First-principles data

Q: What does rev-vdW-DF2 give for a (11-20) slab of MoN2Zr (P-6m2) (4.5 Å film)?
A: The near-Fermi-level density of states (DOS, window half-width ≈ 0.2 eV) is 0.574 states/eV per atom.

Q: What does MACE-MPA-0 (machine-learned potential) give for cubic KBH4 (F-43m)?
A: The formation enthalpy is -0.47 eV atom⁻¹.
In experiments on it, the formation enthalpy is -227 kJ/mol, or -0.392 eV/atom (cubic, 298 K).

Task: estimate the PET-MAD-S 1.6 (machine-learned potential) result for a (110) slab of antifluorite Li2S (Fm-3m) (4.0 Å film).
Answer: surface energy per unit area 0.55 J m-2

Task: estimate the HSEsol result for a (101) slab of InTe (I4/mcm) (8.1 Å film).
Answer: computed smallest direct gap 0.968 eV
Measurements on bulk InTe (tetragonal TlSe-type, I4/mcm) find a band gap of 0.4 eV (77 K, scanning tunnelling spectroscopy).

Q: What does Buckingham (force field) give for a (001) slab of rutile O2Ti (5.8 Å film)?
A: The surface energy per unit area is 2.33 J m-2.
In the lab, O2Ti (rutile, P42/mnm) shows a mean surface energy of 2.2 J/m² (surface enthalpy).

Task: estimate the WC result for a (0001) slab of GaInO3 (R-3) (14.3 Å film).
Answer: VBM depth below vacuum 6.15 eV

Task: estimate the HSE06@PBE result for a (010) slab of Cd2S2SeZn (Imm2) (6.1 Å film).
Answer: computed smallest direct gap 2.575 eV

Task: estimate the DFT-PBE result for willemite-II N4Si3.
Answer: a 6.488 Å

Task: estimate the MS2 result for iridium-site antimony (SbIr) in rutile IrO2 (25% Sb) (remark: doubtful: the average over energy may be far from the value at the Fermi level itself, and can even change the other way).
Answer: near-Fermi-level density of states (DOS, window half-width ≈ 0.4 eV) 0.352 states/eV per atom

Q: What does DFT (LDA) give for L12 MnPt3 (Pm-3m)?
A: The magnetic moment per atom is 1.02 Bohr magnetons per atom.
Experimentally, it has a saturation moment per atom of 1.01 μB.

Task: estimate the DFT-PBEsol result for the (0001) surface of rhombohedral Bi (R-3m) (11.6 Å film).
Answer: nearest-neighbor distance averaged over all atoms 3.067 Å, film thickness t from the outermost nuclear positions 9.472 Å and minimum distance between any two atoms 3.065 Å

Q: What does PET-MAD-S 1.6 (machine-learned potential) give for aluminum-site germanium (GeAl) (next to 5 Al and 6 Cu) in AlCu (P-1) (1 in 15)?
A: The substitution energy is 0.73 eV.

Task: estimate the rSCAN result for ordered Cs0.5Rb1.5Se3 (Cm) (remark: doubtful: it includes the strain energy of another functional's geometry).
Answer: mixing energy relative to Rb2Se3 and Cs2Se3 in the Cmc21 structure -1.114 meV/atom

Task: estimate the DFT-r2SCAN result for a (001) slab of α-Ta (8.2 Å film) (remark: doubtful: it includes the strain energy of another functional's geometry).
Answer: surface energy per unit area 2.66 J m-2
When Ta (bcc, Im-3m) is measured, the mean surface energy is 2.8 J/m².

Task: estimate the DFT-r2SCAN result for Ge5Si (I-4m2).
Answer: formation enthalpy 0.01 eV atom⁻¹

Task: estimate the DFT-PBEsol result for a (010) slab of AsIn3PSb (Cm) (8.7 Å film).
Answer: E_vac − E_CBM 3.93 eV

Q: What does DFT-PBEsol give for HfMoP (P-62m) (remark: doubtful: the k-mesh, or the interpolation on it, may be too coarse)?
A: The near-Fermi-level density of states (DOS, window half-width ≈ 0.2 eV) is 0.392 states/eV per atom.

Task: estimate the DFT-PBEsol result for silicon-site boron (BSi) in Cu2HgSe4Si (I-4) (1 in 4).
Answer: a 5.564 Å, unit-cell edge length c 11.24 Å, avg. dopant–NN distance (4 neighbors) 2.096 Å and atomic volume change ΔΩ/Ω0 -2.549 %

Q: What does DFT-r2SCAN give for a (001) slab of ordered NiGe0.5Si0.5 (P2_1/m) (11.5 Å film)?
A: The density of states at the Fermi level is 0.389 states/eV per atom.

Q: What does DFT-PBE give for the (001) surface of Fe2Co3 (I4/mmm) (21.2 Å film)?
A: The surface energy per unit area is 2.34 J m-2.

Q: What does PW91 give for the neutral nitrogen self-interstitial (N(i)) in cubic InN (32-atom cell) (remark: doubtful: the moment doesn't fit the electron count, so bands are partly filled on this k-mesh)?
A: The total spin magnetic moment of the cell is 1.963 μ_B and the largest single-site spin moment (m_max) is 0.760 μ_B.

Task: estimate the DFT-PBEsol result for silicon-site arsenic (AsSi) in CaF2-type NiSi2 (1 in 16).
Answer: near-Fermi-level density of states (DOS, window half-width ≈ 0.4 eV) 0.293 states/eV per atom

Q: What does DFT-r2SCAN give for a (111) slab of Cu2Ni (Fm-3m) (15.9 Å film) (remark: doubtful: it includes the strain energy of another functional's geometry)?
A: The surface energy per unit area is 1.18 J m-2.

Task: estimate the SevenNet-0 (machine-learned potential) result for AsKMg4O3 (P-6m2).
Answer: Voigt–Reuss–Hill shear modulus 20.73 GPa, E_VRH 54.22 GPa, elastic constant C11 122.5 GPa, elastic constant C12 64.97 GPa, elastic constant C13 19.30 GPa and elastic constant C33 45.83 GPa